{"formula": "GeBi2Se2Te2", "case": "sheet, +1% in-plane uniaxial strain perpendicular to the shortest lattice vector", "xc": "DFT-r2SCAN", "remark": "doubtful", "electron affinity [eV]": 4.50}
{"formula": "TiMo", "sg": "Cmmm", "xc": "DFT-PBEsol", "remark": "doubtful: it includes the strain energy of another functional's geometry", "energy relative to the Cmme structure [meV/atom]": -63.77}
{"formula": "Al4SiO8", "sg": "C2/m, monoclinic", "case": "at a pressure of 1.5 GPa", "experiment": "Al4SiO8 (mullite, Pbam) at ambient pressure: band gap 7.7 eV (single crystal, electron energy loss)", "xc": "DFT-PBEsol", "computed band gap [eV]": 4.63}
{"formula": "InGa6AlN8", "sg": "Cm", "xc": "DFT-PBEsol", "lattice constant a [Å]": 21.69, "lattice constant b [Å]": 3.211, "lattice constant c [Å]": 5.574, "density [g/cm³]": 5.949, "mean distance to the nearest neighbour [Å]": 1.942, "β of the conventional cell [°]": 104.9}
{"formula": "PtMnSb", "sg": "F-43m", "experiment": "volume 19.86 Å³/atom (diffraction)", "xc": "MACE-MPA-0 (machine-learned potential)", "volume [Å³/atom]": 20.4}
{"formula": "WMo2N3", "sg": "P-6m2, hexagonal", "case": "(11-20) biaxial strain, ε = -2%", "xc": "DFT-r2SCAN", "remark": "doubtful", "energy relative to the unstrained cell [meV/atom]": 20.64}
{"formula": "Mo", "sg": "Fm-3m, cubic", "xc": "AM05", "density of states within about 0.2 eV of the Fermi level [states/eV per atom]": 1.237, "mean Fermi velocity [10⁵ m/s]": 5.636}
{"formula": "ordered Sn0.5Si0.5C", "sg": "P-4m2, tetragonal", "case": "biaxially strained by +1% in the (100) plane, cell otherwise fixed", "xc": "DFT-PBEsol", "mean distance to the nearest neighbour [Å]": 1.993, "shortest distance from Si to its first shell of neighbours [Å]": 1.936, "longest distance from Si to its first shell of neighbours [Å]": 1.946}